{"compound": "orthorhombic Fe7Ge4 (iron germanide)", "space_group": "No. 63", "method": "DFT (r2SCAN)", "ρ × λ (worst axis) [×10⁻¹⁶ Ω m²]": 42.1, "transport spin polarisation [%]": 20}
{"compound": "monoclinic C12H18O2S", "space_group": "No. 5", "method": "r2SCAN+rVV10 shifted to the HSE06 gap", "refractive index at 589 nm in a direction 3° from the a axis": 1.62, "refractive index n_b at 589 nm": 1.70, "refractive index at 589 nm nearly normal to the ab plane": 1.80}
{"compound": "tetragonal La2CoCuN (lanthanum cobalt copper nitride)", "space_group": "No. 123", "method": "DFT (r2SCAN)", "volume [Å³ per atom]": 19.8}
{"compound": "SrErIO6", "space_group": "P-31c", "method": "DFT (r2SCAN)", "volume [Å³ per atom]": 15.2}
{"compound": "orthorhombic Cs2RbMgCl5 (cesium rubidium magnesium chloride)", "space_group": "No. 71", "method": "r2SCAN+rVV10", "⟨q_Bader⟩(Cs) [e]": 0.85, "⟨q_Bader⟩(Rb) [e]": 0.89, "⟨q_Bader⟩(Mg) [e]": 1.74, "⟨q_Bader⟩(Cl) [e]": -0.87}
{"compound": "Ca2Pd2Ag", "space_group": "Immm", "method": "DFT (r2SCAN)", "K_0 [GPa]": 70}
{"compound": "ScMoO4F", "space_group": "C2/m", "method": "r2SCAN shifted to the HSE06 gap", "refractive index at 589 nm in a direction 25° from the a axis": 1.85, "refractive index (589 nm, 54° from c)": 1.86, "refractive index n_b at 589 nm": 1.91}
{"compound": "ZnInAsSe", "space_group": "R3m", "method": "r2SCAN+rVV10", "⟨q_Bader⟩(Zn) [e]": 0.77, "⟨q_Bader⟩(In) [e]": 0.90, "⟨q_Bader⟩(As) [e]": -0.83, "⟨q_Bader⟩(Se) [e]": -0.84}
{"compound": "monoclinic Li2ZrSe3 (lithium zirconium selenide)", "space_group": "No. 12", "method": "DFT (r2SCAN)", "Zr 4d orbital occupancy per atom": 2.6, "Se 4p orbital occupancy per atom": 4.9, "VBM-referenced center of mass of the occupied Se 4p partial DOS [eV]": -2.15}
{"compound": "Rb2HfSe3", "space_group": "Cmcm", "method": "r2SCAN+rVV10 shifted to the HSE06 gap", "n (E ∥ a, λ = 589 nm)": 2.22, "refractive index n_b at 589 nm": 2.26, "index of refraction along c at a wavelength of 589 nm": 2.73}
{"compound": "K2UO2I4", "space_group": "C2/m", "method": "hybrid DFT (HSE06)", "calculated smallest direct gap [eV]": 2.59, "calculated E_gap with SO coupling [eV]": 2.22, "calculated spin-orbit-corrected direct band-gap energy [eV]": 2.28}
{"compound": "monoclinic La4N2S3", "space_group": "No. 12", "method": "r2SCAN+rVV10 shifted to the HSE06 gap", "zero-frequency electronic refractive index": 2.42, "ε_∞": 5.85, "real refractive index (589 nm)": 2.58, "birefringence Δn at long wavelengths": 0.019, "birefringence at 589 nm": 0.021, "photon energy hν at the 1 per micron onset of direct absorption [eV]": 2.87}
{"compound": "Sc2NbMn5B2", "space_group": "P4/mbm", "method": "DFT (r2SCAN)", "avg. Bader vol. (Sc) [Å^3]": 10.5, "avg. Bader vol. (Nb) [Å^3]": 17.5, "avg. Bader vol. (Mn) [Å^3]": 14.2, "avg. Bader vol. (B) [Å^3]": 11.3}
{"compound": "Ag2As2O7", "space_group": "C2/m", "method": "DFT (r2SCAN)", "electric field gradient (EFG) V_zz at silver nuclei [×10²¹ V/m²]": -10.1, "quadrupole asymmetry parameter for silver": 0.23, "electric field gradient (EFG) V_zz at arsenic nuclei [×10²¹ V/m²]": 14.3, "quadrupole asymmetry parameter for arsenic": 0.31, "magnitude of the As quadrupole coupling constant [MHz]": 108, "highest As NQR frequency [MHz]": 54.7}
{"compound": "cubic BaNiGe (barium nickel germanide)", "space_group": "No. 198", "method": "DFT (r2SCAN)", "electric field gradient (EFG) V_zz at barium nuclei [×10²¹ V/m²]": -5.30, "quadrupole asymmetry parameter for barium": 0.00, "magnitude of the Ba quadrupole coupling constant [MHz]": 30.2, "highest Ba NQR frequency [MHz]": 15.1, "electric field gradient (EFG) V_zz at nickel nuclei [×10²¹ V/m²]": 1.40, "quadrupole asymmetry parameter for nickel": 0.00}
{"compound": "orthorhombic EuNpN3 (europium neptunium nitride)", "space_group": "No. 74", "method": "DFT (r2SCAN)", "imaginary part of the interband dielectric function at 0.5 eV": 17, "imaginary part of the interband dielectric function at 0.75 eV": 4.2, "imaginary part of the interband dielectric function at 1 eV": 4.9, "imaginary part of the interband dielectric function at 1.25 eV": 3.3, "imaginary part of the interband dielectric function at 1.5 eV": 3.3, "imaginary part of the interband dielectric function at 2 eV": 6.6}
{"compound": "trigonal NaTlPaCl6 (sodium thallium protactinium chloride)", "space_group": "No. 163", "method": "hybrid DFT (HSE06)", "calculated smallest direct gap [eV]": 3.42}
{"compound": "orthorhombic intermetallic HfPt2Al3", "space_group": "No. 26", "method": "DFT (r2SCAN)", "reflectivity at 450 nm [%]": 56, "reflectivity at 550 nm [%]": 59, "reflectivity at 633 nm [%]": 57, "reflectivity at 650 nm [%]": 57}
{"compound": "Rb3Y2ThS6", "space_group": "C2/m", "method": "r2SCAN+rVV10", "electric field gradient (EFG) V_zz at yttrium nuclei [×10²¹ V/m²]": 1.58, "quadrupole asymmetry parameter for yttrium": 0.04, "electric field gradient (EFG) V_zz at thorium nuclei [×10²¹ V/m²]": 12.8, "quadrupole asymmetry parameter for thorium": 0.03, "magnitude of the Th quadrupole coupling constant [MHz]": 964, "highest Th NQR frequency [MHz]": 289}
{"compound": "monoclinic MgPuO4 (magnesium plutonium oxide)", "space_group": "No. 14", "method": "DFT (r2SCAN)", "m*_DOS (electrons) [mₑ]": 4.4, "conduction band effective density of states N_c at 300 K [per cm³]": 2.3e+20, "ΔE to next CB (same spin) [eV]": 0.09, "opposite-spin CB edge relative to the overall CB minimum [eV]": 0.83, "effective mass (holes) [mₑ]": 4.6, "effective hole mass for density of states calculations [mₑ]": 3.1}
{"compound": "InGa2I3", "space_group": "I4/mmm", "method": "r2SCAN+rVV10", "In 5s orbital occupancy per atom": 1.9, "VBM-referenced center of mass of the occupied In 5s partial DOS [eV]": -3.49, "In 5p orbital occupancy per atom": 1.1, "Ga 4s orbital occupancy per atom": 2.0, "VBM-referenced center of mass of the occupied Ga 4s partial DOS [eV]": -4.59, "Ga 4p orbital occupancy per atom": 1.1}
{"compound": "C2H4ONF", "space_group": "P-1", "observed": "volume 9.67 Å³/atom (diffraction)", "method": "r2SCAN+rVV10", "volume [Å³ per atom]": 8.5}
{"compound": "rhombohedral CoCr2GeO6", "space_group": "No. 146", "method": "r2SCAN+U", "energy above the ground-state hull [meV atom⁻¹]": 51, "ρ_calc [g/cc]": 5.62}
{"compound": "C18H19NO", "space_group": "P-1", "method": "r2SCAN + SOC", "magnitude of the valence-band spin splitting [meV]": 0.00, "α (VB spin splitting) [eV Å]": 0.00, "spin-splitting energy ΔE (CB) [meV]": 0.00, "spin-splitting parameter α of the conduction band [eV Å]": 0.00}